{"formula": "LaYScAlO₆", "sg": "R3", "xc": "GGA-PBEsol", "calculated direct band gap [eV]": 4.425}
{"formula": "Cs₂K₂Zn₄Sb₃P", "sg": "Cm", "case": "+1.6% uniaxial strain along [001]", "xc": "HSE", "cell parameter a [angstrom]": 23.94, "unit cell dimension b [angstrom]": 4.442, "cell parameter along the c axis [angstrom]": 7.855, "density [g cm⁻³]": 4.220, "mean NN distance [angstrom]": 2.943, "shortest Cs–neighbor distance in the first coordination shell [angstrom]": 3.851}
{"formula": "Heusler LuNi2Sn", "sg": "Fm-3m", "case": "on the lattice of UNi2Sn", "xc": "DFT-LDA", "density of electronic states g(E) within roughly 0.2 eV on either side of the Fermi level [states/eV per atom]": 0.647, "average vF [10⁵ m/s]": 4.006, "maximum atom-resolved spin moment [μ_B]": 0.000}
{"formula": "Y₂Zr₂Se₇", "sg": "C2/m", "xc": "SCAN0", "calculated electronic band gap [eV]": 2.8}
{"formula": "Cd2Mg3S3Se2", "sg": "Imm2", "case": "-1.6% biaxial strain in the (010) plane", "xc": "BEEF-vdW", "CBM effective mass [m0]": 0.21}
{"formula": "Ti₃Re₈Al", "sg": "P3m1", "xc": "SOGGA", "remark": "doubtful: the average over energy may be far from the value at the Fermi level itself, and can even change the other way", "density of electronic states g(E) within roughly 0.4 eV on either side of the Fermi level [states/eV per atom]": 0.817}
{"formula": "Ca₄RhAg₃", "sg": "R-3m", "xc": "r²SCAN", "cell parameter a [angstrom]": 5.109, "cell parameter along the c axis [angstrom]": 24.99, "density [g cm⁻³]": 5.175, "mean NN distance [angstrom]": 3.029}
{"formula": "La2Pd3CuGa4", "sg": "P-4m2", "xc": "r²SCAN", "atomic volume [A^3/atom]": 19}
{"formula": "TaNi₆Cd", "sg": "P4/mmm", "xc": "LAK", "density of electronic states g(E) within roughly 0.2 eV on either side of the Fermi level [states/eV per atom]": 0.831}
{"formula": "CaBePH", "sg": "P3m1", "xc": "PBEsol+D3(BJ)", "atomic volume [A^3/atom]": 13}
{"formula": "Au5Al3", "sg": "Cmmm", "xc": "HSE12s+SOC", "calculated electronic band gap [eV]": 0.0}
{"formula": "Ba₃Ta₂CrO₉", "sg": "P-3m1", "case": "+1% uniaxial strain along [0001]", "xc": "r²SCAN", "magnetization M [μB per atom]": 0.1}
{"formula": "LuZn₄", "sg": "I4/mmm", "xc": "GGA-PBEsol", "density of electronic states g(E) within roughly 0.2 eV on either side of the Fermi level [states/eV per atom]": 0.256, "isotropic shear modulus μ (Hill approximation) [GPa]": 32.38, "E_VRH [GPa]": 86.17, "ν_VRH": 0.330, "longitudinal sound velocity vl (polycrystalline) [km/s]": 3.786, "polycrystalline transverse sound velocity [km/s]": 1.905}
{"formula": "PbSnO3", "sg": "R-3", "case": "+4.5% uniaxial strain along [1-100]", "xc": "r²SCAN", "atomic volume [A^3/atom]": 17, "expt.": "unstrained PbSnO3 (Fd-3m): volume 15.39 Å³/atom (diffraction)"}
{"formula": "ZnNbVO₆", "sg": "Cm", "xc": "HSE", "calculated electronic band gap [eV]": 4.0}
{"formula": "PbZrO₃", "sg": "P2₁/m", "case": "+1.2% uniaxial strain along [010]", "xc": "HSE", "cell parameter a [angstrom]": 5.635, "unit cell dimension b [angstrom]": 3.522, "cell parameter along the c axis [angstrom]": 7.126, "density [g cm⁻³]": 8.193, "mean NN distance [angstrom]": 2.111, "shortest Pb–neighbor distance in the first coordination shell [angstrom]": 2.230, "expt.": "unstrained PbZrO3 (Pbam): density 8.3 g/cm³"}